PET-OMat-S+D3(BJ) (machine-learned potential) run on rhombohedral Sb2Te3, neutral Te vacancy (3-fold site), biaxially strained by +3% in the (0001) plane, supercell of 35 atoms, tellurium-rich finished: formation energy E_f = 1.37 eV
HSE06 run on Zr8S8Te3Se5, sheet finished: electron affinity = 4.83 eV
r2SCAN+D3(BJ) run on K2S3 (#36) finished: mean electronic dielectric constant ε_∞ = 3.870, mean long-wavelength refractive index = 1.967
PBE run on Li4Sr (#194), neutral Sr vacancy, Li-rich limit, 30-atom supercell finished: formation energy E_f = 1.40 eV
PBE run on LiBC5 (Amm2), (010) surface, 3.8 Å film finished: E_surf = 3.50 J/m^2
PBE run on Ge3Si5 (#6), Ga dopant on a Si site (site 5 of 5), substitution level 1/20 finished: unit cell dimension a = 6.838 Å, cell parameter along the b axis = 3.956 Å, cell length c = 6.839 Å, average nearest-neighbor distance at the 4-coordinate dopant site = 2.445 Å, ΔV_atom/V_atom = 0.659 %
MACE-MPA-0 (machine-learned potential) run on MgCd2Zn3O6 (#156), Al dopant on a Zn site (site 2 of 3), substitution level 1/9 finished: substitution energy = -3.58 eV
PET-OMat-S+D3(BJ) (machine-learned potential) run on Hf2ZrS6 (#12) (remark: without LO-TO splitting) finished: highest-frequency Γ mode without LO–TO splitting = 337 cm^-1
PBE+D3(BJ) run on WHf2MoS5Se3 (#6) finished: average DOS within approximately ±0.4 eV of the Fermi level = 0.539 states/eV per atom, mixing energy relative to WMo3S5Se3 and WHf3S5Se3 in the Pm structure = 65.56 meV/atom
PBE+U run on (110)-oriented MgV2O6 surface (#12), 12.7 Å thin film finished: electron affinity = 4.38 eV
PBE run on Al5GaN6 (#157) finished: unit cell dimension a = 5.442 Å, cell length c = 5.062 Å
PBE run on KNbO3 (#38), neutral K vacancy, 30-atom supercell, elemental reference states finished: formation energy E_f = 4.31 eV
HSE06 run on Li6SbBi (#166), -0.5% biaxial strain in the (0001) plane ({111} of the parent cubic lattice) finished: theoretical largest spacing between adjacent energy levels near the Fermi level = 0.994 eV, theoretical ε(lowest unoccupied) − ε(highest occupied) = 0.994 eV
MACE-MPA-0 (machine-learned potential) run on (010)-oriented HfTa2ZrNbC5 surface (#44), 6.8 Å thin film finished: E_surf = 1.95 J/m^2
WC run on CaF2 (Fm-3m), neutral F interstitial, 24-atom cell finished: net magnetic moment of the simulation cell (spin only) = 1 Bohr magnetons, largest on-site spin moment = 0.467 Bohr magnetons
PBEsol run on NbNi3 (Pmmn) finished: E_f = -0.33 eV per atom; vs experiment: formation enthalpy = -130 kJ/mol (give or take 0.049, by calorimetry)
PBEsol run on FeNiTlTeS (C2221) (remark: not the ground state) finished: atomic volume = 20.3 Å³ per atom
r²SCAN run on rock-salt ZnO (Fm-3m), (110) surface, 15.1 Å film finished: theoretical band-gap energy = 0.57 eV; vs experiment: bulk ZnO (hexagonal): band gap = 3.2 eV (300 K, direct)
r²SCAN run on GeSi15 (Cm) finished: unit cell dimension a = 17.65 Å, cell parameter along the b axis = 3.859 Å, cell length c = 12.73 Å
r2SCAN+D3(BJ) run on WMoSSe3 (#8), atomically thin sheet, 2 layers thick finished: electron affinity = 4.14 eV
PBEsol run on Fe4Ni (C2/m), (100) surface, 5.7 Å film finished: net spin moment = 2.30 μB/atom
MACE-MPA-0+D3(BJ) (machine-learned potential) run on monoclinic HfO2 finished: E_f = -3.80 eV per atom; vs experiment: formation enthalpy = -1113 kJ/mol, or -3.845 eV/atom (monoclinic, 298 K)
vdW-DF-cx run on WMoS2Se2 (P-6m2), neutral Se interstitial, 24-atom cell, from the pure elements (remark: doubtful: it includes the strain energy of another functional's geometry) finished: formation energy E_f = 3.98 eV
PBEsol run on Cs2PbSnCl6 (#225) finished: E_f = -1.53 eV per atom